Calculated properties

With PET-MAD-S 1.6 (machine-learned potential), we obtain for HfSnS2Te2 in #74 (-1.2% biaxial strain in the (001) plane) a volume of 27.2 Å³/atom. With DFT-PBEsol, we obtain for PdNi2In in P4/mmm (+2% biaxial strain in the (001) plane) a volume of 13.7 Å³/atom. With DFT-PBEsol, we obtain for TaNb6WC4 in #156 (-0.5% biaxial strain in the (0001) plane) a volume of 13.5 Å³/atom. With DFT (r2SCAN), we obtain for cubic perovskite BaNbO3 (-2% biaxial strain in the (110) plane) a volume of 13.5 Å³/atom. Experiment gives unstrained BaNbO3 (Pm-3m) a volume of 13.18 Å³/atom (diffraction). With r²SCAN+rVV10, we obtain for Ba2NiO3F in #129 a volume of 15.0 Å³/atom. With DFT-PBEsol, we obtain for Sr2IrPt3Tl4 in #115 a volume of 23.3 Å³/atom. With PET-OMat-S (machine-learned potential), we obtain for La3Ru2Ge3 in #12 a volume of 23.7 Å³/atom. With DFT-PBEsol, we obtain for Ca3Fe2O5I2 in I4/mmm (remark: doubtful) a volume of 16.5 Å³/atom.